DFT results

r2SCAN+rVV10 predicts that strontium tin titanium oxide (SrSnTi₂O₆) (P4/mmm) (under 2 GPa) has a calculated band gap of 1.7 eV. DFT (PBE) predicts that hcp Y (remark: doubtful) has a mean Fermi velocity of 2.624 10⁵ m/s. DFT (PBEsol) predicts that GeSnO₄ (Pmn2₁) has a calculated band gap of 1.0 eV. PET-OMAD-S (machine-learned potential) gives tantalum tungsten carbide (Ta₂WC₃) (C2/m) a lowest optical phonon at the zone centre (negative if imaginary) of -76.96 cm⁻¹. vdW-DF-cx gives barium hafnium zirconium oxide (Ba₂HfZrO₆) (P4/mmm) (lattice parameters set to Pb₂HfZrO₆ values) a calculated band gap of 3.3 eV. DFT (LDA) predicts that molybdenum gallium selenide (Mo₄GaSe₈) (F4̄3m) (remark: doubtful) has a density of states within about 0.4 eV of the Fermi level of 0.389 states/eV per atom. DFT (PBEsol) predicts that TiNbMo₂ intermetallic (Imm2) (+0.8% [100] uniaxial strain) has a calculated band gap of 0.0 eV. DFT (r2SCAN) gives 27R-SiC (R3m) a lattice constant a of 3.077 Å, a lattice constant c of 67.98 Å, a density of 3.225 g/cm³, a mean distance to the nearest neighbour of 1.884 Å and a shortest distance from Si to another atom of 1.883 Å. In experiments on it, a = 3.08, c = 68 Å (27R) and the density is 3.21 g/cm³ (27R). DFT (PBEsol) predicts that ZrSiSe₄ (P4̄m2) (under 0.5 GPa) has a density of states within about 0.2 eV of the Fermi level of 0.181 states/eV per atom. DFT (PBEsol) gives MgSc2SnO6 (Imm2) an electron effective mass of 0.40 m_e. PBEsol0 predicts that lead tin sulfide (Pb₃SnS₄) (P4/mmm) (lattice parameters set to Pb₃SnSe₄ values) has a calculated smallest direct gap of 1.335 eV. DFT (PBE) predicts that HfZrCN (P3m1) has a resistivity times mean free path, ρλ (in the basal plane) of 21.60 10⁻¹⁶ Ω m² and a resistivity times mean free path, ρλ (along c) of 8.393 10⁻¹⁶ Ω m². DFT (PBE) gives ZnSiO₃ (Imm2) (-2% [010] uniaxial strain) a longest distance from Zn to its first shell of neighbours of 2.044 Å and a mean transverse strain of 0.365 %. DFT (PBEsol) predicts that lanthanum ruthenium arsenide (LaRu₂As₂) (I4/mmm) has a volume of 18 Å³/atom. DFT (PBEsol) predicts that L12 TaCo₃ has a density of states within about 0.2 eV of the Fermi level of 1.019 states/eV per atom and a mean Fermi velocity of 2.483 10⁵ m/s. CHGNet 0.3.0 (machine-learned potential) gives VO₂(R) (ε_biax = +1.5% in the (110) plane) (remark: doubtful: it relaxed to a cell whose proportions differ from the given one's by over 8%) a volume of 11 Å³/atom. When unstrained VO2 (P42/mnm) is measured, the volume is 9.77 Å³/atom (diffraction).